Simulation summary

PBEsol gives HfN3Sc2 (Immm) a resistivity at 300 K of 9 μΩ cm.

r2SCAN gives Ba3CaAu (Pm-3m) a resistivity at 300 K of 42 μΩ cm.

PBEsol predicts that PtRhRuV (Pmmm) has a resistivity at 300 K of 12 μΩ cm.

PBEsol gives Ge2IrLaSi (I4mm) a resistivity at 300 K of 23 μΩ cm.

PBEsol predicts that AsIn3NSb (P3m1) (under uniaxial strain of +1% in the [1-100] direction, other dimensions fixed) (remark: doubtful) has a resistivity at 300 K of 111 μΩ cm.

PBEsol gives B2Ru (Pmmn) a resistivity at 300 K of 29 μΩ cm. In the lab, it shows a resistivity of 22.5 μΩ cm (orthorhombic layered, puckered boron honeycomb, 315 K, electrical transport).

PBEsol predicts that GeSiTa (C2/c) has a resistivity at 300 K of 29 μΩ cm. Measurements on GeSiTa (P6222) find a resistivity of 60 μΩ cm (298 K).

PBEsol gives NbWC (P3m1) a resistivity at 300 K of 11 μΩ cm.

r2SCAN gives Mg3PtSi2Y3 (P-62m) a resistivity at 300 K of 45 μΩ cm.

r2SCAN predicts that CuIrW2 (Cmmm) has a resistivity at 300 K of 17 μΩ cm.

PBEsol gives Hf3TiAl2C2 (P3m1) a resistivity at 300 K of 14 μΩ cm.

PBEsol gives NbRu2Ti (Fm-3m) a resistivity at 300 K of 50 μΩ cm.

r2SCAN gives C2MoN3Nb4 (P-6m2) a resistivity at 300 K of 29 μΩ cm.

PBEsol gives D03 LaMg3 a resistivity at 300 K of 21 μΩ cm.

r2SCAN predicts that Mo4TaW3 (Pmmm) has a resistivity at 300 K of 5 μΩ cm.

PBEsol gives MgSr2Zn (P4/mmm) a resistivity at 300 K of 30 μΩ cm.

PBEsol gives Lu2N (R-3m) a resistivity at 300 K of 26 μΩ cm.

r2SCAN gives CaCdSi (P4/nmm) (remark: doubtful) a resistivity at 300 K of 79 μΩ cm.

PBEsol predicts that AlCuIrPt (F-43m) has a resistivity at 300 K of 6 μΩ cm.

PBEsol gives PdPtRhTa (I-4m2) a resistivity at 300 K of 17 μΩ cm.

r2SCAN predicts that Ru2Ni (I4/mmm) has a resistivity at 300 K of 12 μΩ cm.

PBEsol gives AlGa2Hf (I4/mmm) (at the lattice parameters of TaGa2Al) a resistivity at 300 K of 10 μΩ cm.

PBEsol gives CuSr2Zn (R3m) a resistivity at 300 K of 15 μΩ cm.

PBEsol gives C4HfZr3 (Cmmm) a resistivity at 300 K of 16 μΩ cm.